Formula & Space group & Case & Functional & Remark & Highest Γ-point phonon frequency [cm-1] & measured \\
\hline
TiAsCl & P3m1 & +3% biaxial strain in the (0001) plane & PBE+D3(BJ) & without LO-TO splitting & 311 & - \\
MnZnTe2 & R-3m & - & PBE & without LO-TO splitting & 192 & - \\
HfMoC & P3m1, #156 & - & PET-OMat-S (machine-learned potential) & without LO-TO splitting & 615 & - \\
HfTi2MoSi4 & Pmmm, #47 & - & PBE & without LO-TO splitting & 368 & - \\
Bi2TaSbO8 & Cm & - & SevenNet-0 (machine-learned potential) & without LO-TO splitting & 853 & - \\
AlPS4 & P-42c & +3% biaxial strain in the (001) plane & LDA & without LO-TO splitting & 568 & - \\
3R-WSe2 & - & - & rVV10 & without LO-TO splitting & 287 & WSe2 (P63/mmc): highest zone-centre phonon 310 cm⁻¹ (resonant Raman scattering) \\
Ba2NiVO6 & P4/mmm, #123 & - & CHGNet 0.3.0 (machine-learned potential) & without LO-TO splitting & 619 & - \\
BaCdC2O6 & R-3m, #166 & - & MACE-MPA-0 (machine-learned potential) & without LO-TO splitting & 1369 & - \\
ordered In0.8Al0.2As0.2Sb0.8 & P4mm, #99 & - & PET-OMAD-S (machine-learned potential) & without LO-TO splitting & 168 & - \\
Au2SO4 & Fddd, #70 & - & PBE+D3(BJ) & without LO-TO splitting & 998 & - \\
Os & P63/mmc & - & r2SCAN & without LO-TO splitting & 219 & - \\